Formula  Space group  Case  Method  Remark  Result  measured
AuGe2  Fm-3m  (311) surface, 5.6 Å thick film  LDA  -  work function 4.7 eV  -
ordered Ga1.5Al0.5O3  R3  -  PW91  -  volume 10 Å³/atom  -
TlGaTe2  I4/mcm  (101) surface, 7.9 Å thick film  LDA  -  ionization potential 5.0 eV  -
CdHgSe2  Pmn21  -  LAK  -  calculated widest gap near the Fermi level 0.288 eV; calculated gap between filled and empty levels 0.288 eV  -
Sc2Ga2YN5  I-4m2  -  r2SCAN+SOC  doubtful: it includes the strain energy of another functional's geometry  formation energy -1.3 eV/atom  -
Ag  C2/m  V(Ag)^0 (site 1 of 2), 27-atom supercell  SCC-DFTB (tight binding)  -  density of states within about 0.4 eV of the Fermi level 0.332 states/eV per atom  -
vysotskite (PdS)  P42/m  Se substituting for S, 1 in 16  BLYP  doubtful: it includes the strain energy of another functional's geometry  substitution energy 0.3 eV  -
Ti3AlN4  P3m1  V(Al)^0, 32 atoms per supercell, pure elements as reference  PBEsol  -  formation energy 2.7 eV  -
PdAgCu2  P4/mmm  -  PBEsol  -  lattice constant a 3.934 Å; lattice constant c 3.485 Å  -
ordered Hf0.5Zr0.5Mo2  F-43m  C(i)^0, 24-atom supercell  PBE  -  largest shift of a host atom 0.525 Å  -
ZnGeAs2  R3m  (11-20) surface, 6.0 Å film  PET-MAD-S 1.6 (machine-learned potential)  -  surface energy 0.7 J/m2  -
InTe  Fm-3m  (001) surface, 9.4 Å film  r2SCAN+SOC  -  density of states within about 0.2 eV of the Fermi level 0.399 states/eV per atom  -
OsRu3P8  C2/m  -  PET-OMat-S (machine-learned potential)  -  volume 15 Å³/atom  -
Ti3Co3SiGe2  P-6  -  PET-OMat-S (machine-learned potential)  -  bulk modulus 168 GPa  -
hexagonal CsMgCl3  -  (11-20) surface, 14.9 Å thick film  PBE+D4  -  ionization potential 6.8 eV  -
ordered Zr0.5Ti0.5Si2  Pmmn  (010) surface, 3.6 Å thick film  r2SCAN  -  calculated band gap 0.0 eV  -
α-WO3  P4/nmm  V(O)^0 (next to 1 W), 32-atom cell, O-rich growth conditions  LDA  doubtful: it includes the strain energy of another functional's geometry  formation energy 4.3 eV  -
CoNiGeSi3  R3m  -  AM05  -  density of states within about 0.4 eV of the Fermi level 0.247 states/eV per atom  -
Cs4Au7Sn2  R-3m  -  PBEsol  -  formation energy -0.3 eV/atom  -
Hf3S4Se2  -  2D sheet  HSE06  -  calculated widest gap near the Fermi level 1.549 eV; calculated gap between filled and empty levels 1.549 eV  -
α-TeO2  -  -  PBE+D3  -  calculated widest gap near the Fermi level 2.392 eV; calculated gap between filled and empty levels 2.392 eV  optical gap 3.75 eV (α)
KLaSiS4  P21/m  -  r2SCAN  -  lattice constant a 6.612 Å; lattice constant b 6.617 Å; lattice constant c 8.710 Å; β of the conventional cell 107.1 °  -
InScAlN3  Cm  -  LAK  -  electron effective mass 0.27 m_e  -
La2O2Se  P-3m1  V(Se)^0, 30 atoms per supercell, pure elements as reference  r2SCAN  doubtful: it includes the strain energy of another functional's geometry  formation energy 5.0 eV  -
2H-MoTe2  P63/mmc  Mo(Te)^0, +2% biaxial (0001) strain, 24-atom supercell, Te-rich conditions  rev-vdW-DF2  -  formation energy 5.0 eV  -
ScSbSe2Te  R3m  2D sheet, 1-layer slab  LDA  doubtful  electron affinity 4.9 eV  -
Ta2WSi6  C222  -  PBEsol  -  density of states within about 0.4 eV of the Fermi level 0.287 states/eV per atom  -
CsYCdTe2Se  Cmcm  -  PBE  -  formation energy -1.2 eV/atom  -
antiperovskite Sc3InN  -  -  r2SCAN  -  density of states within about 0.4 eV of the Fermi level 0.441 states/eV per atom  -
CsYHgSe3  Cmcm  -  r2SCAN  -  lattice constant a 4.273 Å; lattice constant b 16.15 Å; lattice constant c 11.12 Å; density 5.706 g/cm³; mean distance to the nearest neighbour 2.855 Å; shortest distance between two atoms 2.600 Å  a = 4.223, b = 15.839, c = 10.997 Å (153 K, diffraction, on the paper's own axes), density 5.954 g/cm³ (orthorhombic, single crystal, 153 K, calculated from X-ray cell)
ordered PtGe0.25Si0.75  Pmc21  -  PBE  -  lattice constant a 3.648 Å; lattice constant b 12.12 Å; lattice constant c 5.706 Å  -
ordered Bi2Se0.5S2.5  Pm  2D sheet, layer count 3  revPBE+D3  -  calculated smallest direct gap 0.498 eV  -